Simulation summary

Calculations on hexagonal UPt2B (P6222) with PBE yield a site magnetic moment (max.) of 2.21 μB, a spontaneous magnetization of 0.45 T, an abs((N_↑ − N_↓)/(N_↑ + N_↓)) at E_F of 68 % and a magnetic energy difference ΔE = E_other − E_FM (lowest-energy other order) of 17 meV per magnetic atom. Calculations on monoclinic ordered TaTe0.5Se1.5 (Pm) with r2SCAN+rVV10 yield a mass density of 8.50 g/cm3, an energy relative to competing phases of 15 meV per atom, a cohesive energy E_c of 5.34 eV atom⁻¹ and an electronic DOS g(E_F) of 0.53 per eV per atom. With PBE, we obtain for ZrMnP (P-62m) a site magnetic moment (max.) of 1.58 μB, a spontaneous magnetization of 0.09 T, an abs((N_↑ − N_↓)/(N_↑ + N_↓)) at E_F of 15 % and a magnetic energy difference ΔE = E_other − E_FM (lowest-energy other order) of -56 meV per magnetic atom. Experiment gives ZrMnP (orthorhombic TiNiSi-type, Pnma) a saturation moment per atom of 0.6333 μB (single crystal, 50 K, magnetometry). With r2SCAN, we obtain for tetragonal HfNb2Al (P42/mmc) a mass density of 8.84 g/cm3, a cohesive energy E_c of 5.88 eV atom⁻¹ and an electronic DOS g(E_F) of 1.124 per eV per atom. Calculations on cubic Ce2Os6B (Fm-3m) with r2SCAN yield a magnetic moment per atom of 0.00 μB/atom. With r2SCAN+U+rVV10, we obtain for monoclinic CuMn3Cl8 (C2/m) a heat of formation of -1.37 eV atom⁻¹. Calculations on CaIrSi3 (I4mm) with r2SCAN yield an atomic volume of 17.3 A^3/atom. With r2SCAN+rVV10, we obtain for tetragonal LiPdAuZn (I4/mmm) a theoretical energy gap of 0.00 eV. Calculations on AlB2-type niobium diboride with r2SCAN yield a mass density of 6.87 g/cm3, an energy relative to competing phases of -69 meV per atom, a cohesive energy E_c of 7.03 eV atom⁻¹ and an electronic DOS g(E_F) of 0.33 per eV per atom. In experiments on NbB2 (P6/mmm), the density is 6.98 g/cm³ (hexagonal) and the cohesive energy is 7.05 eV per atom (hexagonal, atomization energy from thermochemical data at 298 K). Calculations on tetragonal lithium hexafluoromanganate(IV) (I-42d) with r2SCAN (remark: the magnetic order is undecided) yield a site magnetic moment (max.) of 2.43 μB, a spontaneous magnetization of 0.22 T and a magnetic energy difference ΔE = E_other − E_FM (lowest-energy other order) of 0.0 meV per magnetic atom. Calculations on orthorhombic Pt5Sn (Cmmm) with PBE yield a mass density of 18.51 g/cm3, an energy relative to competing phases of 31 meV per atom, a cohesive energy E_c of 5.36 eV atom⁻¹ and an electronic DOS g(E_F) of 0.92 per eV per atom. With r2SCAN, we obtain for FePtO4 (P2/c) a magnetic moment per atom of 0.00 μB/atom. With PBE against the same mixture, we obtain for 211 MAX phase Nb2AlC (compare: mixture) a PBE energy relative to the mixture of competing phases of -21 meV per atom. Calculations on monoclinic lithium metasilicate (C2/c) with PBE yield a G of 120 GPa and a Young's modulus (Y) of 282 GPa. With HSE06, we obtain for orthorhombic CsTaS3 (Cmc21) a theoretical E_g^dir of 1.15 eV. With HSE06, we obtain for O3-LCO a theoretical E_g^dir of 4.32 eV.